Simulation summary

r²SCAN gives AlNi4U (space group No. 216) (+2% biaxial strain in the (001) plane) (remark: doubtful: the average over energy may be far from the value at the Fermi level itself, and can even change the other way) a DOS within ~0.2 eV of EF of 1.249 states/eV per atom.
PBE+U gives VHfSr2O6 (space group No. 2) a lattice constant a of 5.645 Å, a length of lattice vector b of 5.650 Å and a unit-cell edge length c of 5.660 Å.
rVV10 gives C10H8Br2I2N2Pd (space group No. 2) a G_VRH of 4.10 GPa, a VRH-averaged elastic modulus E of 10.97 GPa and a Hill-averaged Poisson ratio of 0.337.
HSE predicts that LiNaSe (space group No. 67) has a calculated band gap of 2.88 eV.
r2SCAN+D3(BJ)-ATM+SOC gives Ag2Te3 (space group R-3m) an E_f of 0.01 eV per atom.
PET-OMat-S (machine-learned potential) gives Hf3MgN4 (space group No. 221) a longitudinal sound velocity vl (polycrystalline) of 6.433 km/s, a S-wave velocity of the polycrystalline material of 3.872 km/s and an elastic Debye temperature θD of 566.9 K.
r²SCAN gives L12 CrPd3 (space group Pm-3m) (+1.6% biaxial strain in the (001) plane) a D_calc of 10.34 g/cm3, a mean nearest-neighbor separation of 2.746 Å, a shortest Cr nearest-neighbour distance of 2.746 Å, a longest Cr bond length in the first coordination shell of 2.798 Å and an out-of-plane strain normal to (001) of -2.232 %.
r2SCAN+D3(BJ) gives TaW3S4Se4 (space group Imm2) (-0.8% biaxial strain in the (010) plane) a DOS within ~0.4 eV of EF of 0.274 states/eV per atom, an elastic strain energy of 2.076 meV/atom and an avg. in-plane stress (+ = tension) of -2.146 GPa.
MACE-MPA-0 (machine-learned potential) gives Mn5V4O12 (space group No. 15) a V/N of 12.1 Å³ per atom.
GGA-PBEsol predicts that Cu2Pt2Co (space group No. 164) has a V/N of 13.0 Å³ per atom.
HSE gives Fe3YPb2O8 (space group No. 123) a largest atomic spin magnetic moment of 4.273 Bohr magnetons.
HSE gives GaNi6Mg (space group No. 123) (remark: without LO-TO splitting) a highest optical phonon frequency at Γ of 337 1/cm.
GGA-PBEsol predicts that Sc4YN5 (space group No. 87) has an elastic constant C44 of 153.3 GPa, a Hill-averaged Poisson ratio of 0.197, a longitudinal sound velocity vl (polycrystalline) of 9.209 km/s, a S-wave velocity of the polycrystalline material of 5.658 km/s and an elastic Debye temperature θD of 815.7 K.
SevenNet-l3i5 (machine-learned potential) gives Pd2Sn3 (space group P63/mmc) (-1.5% biaxial strain in the (10-10) plane) a V/N of 22.1 Å³ per atom.
SG4 predicts that SnCd2O4 (space group No. 70) has a calculated direct band gap of 0.607 eV.
GGA-PBEsol predicts that ZrTe (space group No. 109) has a V/N of 23.3 Å³ per atom. In experiments on ZrTe (P-6m2), the volume is 23.63 Å³/atom (diffraction).
GGA-PBEsol predicts that CaFe3O4 (space group Pm-3m) (spins up-up-down) has a mean nearest-neighbor separation of 2.188 Å.
PET-OMat-S (machine-learned potential) gives Al5ScLu4 (space group No. 123) a bulk modulus B0 of 69 GPa.
GFN1-xTB (tight binding) gives AlGa2P3 (space group No. 8) (Cm order with 39% unlike pairs) a V/N of 22.1 Å³ per atom.
SevenNet-l3i5 (machine-learned potential) predicts that Sn3PdP4 (space group No. 7) has a S-wave velocity of the polycrystalline material of 1.514 km/s and an elastic Debye temperature θD of 175.0 K.
HSE predicts that YF3 (space group No. 194) (on the lattice of PuF3) has a calculated direct band gap of 9.373 eV.
TPSSh predicts that C16H24Br4CuN2 (space group No. 5) has a largest atomic spin magnetic moment of 0.491 Bohr magnetons.
HSE gives RhTlCs2Cl6 (space group No. 225) a calculated direct band gap of 3.134 eV, a G_VRH of 9.29 GPa, a VRH-averaged elastic modulus E of 24.16 GPa, an elastic constant C11 of 43.28 GPa, an elastic constant C12 of 8.58 GPa and an elastic constant C44 of 5.95 GPa.
Stillinger-Weber (force field) gives Zn7S3Se4 (space group No. 44) (-1% biaxial strain in the (001) plane) a V/N of 21.4 Å³ per atom.